Calculated properties

| crystal | symmetry | case | theory | remark | calculated min. direct gap [eV] | experiment |
|---|---|---|---|---|---|---|
| ScCu₂InO₄ | C2/m | - | LDA+U | - | 1.584 | - |
| Cs₆OCl₄ | R-3c | - | GGA-PBEsol | - | 2.265 | - |
| ScInGa2O6 | R3 | +3% biaxial strain in the (0001) plane | mBJ | - | 4.041 | - |
| tantalum pentoxide | Cmmm | (001)-plane biaxial strain: -3.6% | revPBE | - | 2.738 | unstrained Ta2O5 (Amm2): band gap 4.0 eV (powder, diffuse reflectance) |
| KLaC₂O₆ | Cm | - | HSE06@PBE | doubtful | 7.837 | - |
| ZnCdTe₂ | P-4m2 | (001)-plane biaxial strain: +2.4% | DFT-LDA | - | 0.832 | - |
| rubidium hexafluorohafnate | P-3m1 | - | SCAN | - | 7.861 | - |
| HfZrSi₂O₈ | C222 | constrained to the HfZrTi₂O₈ lattice | HSE | - | 5.019 | - |
| Pb₂TiSnO₆ | P4mm | - | GGA-PBE | - | 2.380 | - |
| GeBiSbTe₄ | - | free-standing 2D crystal | PBE0@PBE | - | 1.523 | - |
| PbSb2O6-type calcium metaantimonate | P-31m | - | r²SCAN | - | 3.728 | - |
| rutile hafnium oxide | - | - | GW (G0W0@LDA) | - | 5.803 | HfO2 (monoclinic, P21/c): smallest direct gap 5.61 eV (powder, 300 K, diffuse reflectance) |
| In7P6As | R3m | - | PBE+D3(BJ) | - | 0.332 | - |
| In₂GaAlO₆ | R3 | -4.5% (0001) biaxial strain, out-of-plane dimension fixed | HSE06@PBE | - | 4.415 | - |
| CsRbI8 | Pc | +2% biaxial strain in the (001) plane | HSE06@PBE | - | 2.656 | - |
| ferroelectric orthorhombic zirconia | - | - | HSE06@PBE | - | 6.017 | ZrO2 (monoclinic, P21/c): smallest direct gap 5.3 eV (electron energy loss spectroscopy) |
| TiSi2GeO8 | P-1 | - | PBE0 | - | 4.267 | - |
| CdPbSSe | P3m1 | - | PW91 | - | 1.444 | - |
| Li6ZnO4 | P42/nmc | +1% biaxial strain in the (001) plane | HSE06@PBE | - | 5.207 | - |
| Hf₃Si₃N₈ | R3 | - | GLLB-SC | - | 4.922 | - |
| pyrite-type platinum diarsenide | - | - | DFT-LDA | - | 0.938 | - |
| Mg₂Zn₂TeSe₃ | Fmm2 | (001)-plane biaxial strain: +1.5% | GGA-PBE | - | 1.460 | - |
| Zn₃S₂Se | P3m1 | 17% unlike-species pairs, P3m1 ordering | r²SCAN | - | 2.074 | - |
| cubic perovskite calcium titanate | - | - | optB88-vdW | - | 2.370 | CaTiO3 (orthorhombic perovskite, Pnma): smallest direct gap 3.5 eV (Gamma-Gamma, approximate) |
| Cd₂SSe | Cm | (100)-plane biaxial strain: -1% | PBE0 | - | 2.360 | - |
| GaAl₂BN₄ | Pmm2 | - | DFT-LDA | - | 2.628 | - |
| Sr₂CaF₆ | Immm | under 15 GPa | HSE | - | 10.14 | - |
| GeSi₅N₈ | I-4 | (110)-plane biaxial strain: -2% | GLLB-SC | - | 6.129 | - |
| cubic gallium antimonide | - | under 2 GPa | GW (G0W0@PBE) | - | 0.931 | GaSb (F-43m) at ambient pressure: band gap 0.67 eV |
| In2GaN3 | Imm2 | - | HSEsol | - | 1.020 | - |
| HfSnO₄ | R-3m | under 8 GPa | HSE06@PBE | - | 4.640 | - |
| Mg2Zn2S2SeTe | P1 | - | HSE06@PBE | - | 2.257 | - |